formula, space group, case, functional, average volume per atom [Å³ per atom], lab value
HgPbSe₂, P4̄m2, -, GGA-PBEsol, 33.6, -
CoNiAl₁₂, P1̄, uniaxial strain ∥ [001]: +1.2%, PET-OMAD-S (machine-learned potential), 15.2, -
wolframite-type FeWO₄, -, -, GGA-PBEsol, 10.8, volume = 11.31 Å³/atom (diffraction)
C₃H₃N₃S₃, P1̄, at 2 GPa, rVV10, 12.1, "C3H3N3S3 (P-1) at ambient pressure: volume = 13.54 Å³/atom (173 K, diffraction)"
LiZrPdIn, P4/nmm, -, vdW-DF, 19.9, -
TiSn₃S₇Te, P3m1, -, rev-vdW-DF2, 23.1, -
ScNbO₄, I4₁/amd, -, GGA-PBEsol, 12.9, -
LiZrCoSi, P4̄3m, -, GGA-PBEsol, 13.2, -
Sr₂Zn₃Al₅, P4̄m2, biaxially strained by +1.5% in the (110) plane, PET-OMAD-S (machine-learned potential), 20.9, -
V2TiReS8, Pmm2, Pmm2 order with 57% unlike pairs, rVV10, 18.2, -
Se, Cmme, at 6 GPa, LDA, 19.6, "Se (P21/c) at ambient pressure: volume = 29.81 Å³/atom (299 K, diffraction)"
PtCu3, Pm-3m, -1% biaxial strain in the (110) plane, r²SCAN, 12.4, -
Pd₂Cu₂Ag₃, Cm, biaxially strained by +1% in the (010) plane, GGA-PBEsol, 14.6, -
NiPt₂Cu₃, Pmmm, -, HSEsol, 12.6, -
Sr₂MgPd₄Sb₃, P4̄m2, biaxially strained by +2.4% in the (100) plane, GGA-PBEsol, 22.9, -
In₄BNSb₄, R3m, -, PET-OMat-S (machine-learned potential), 28.2, -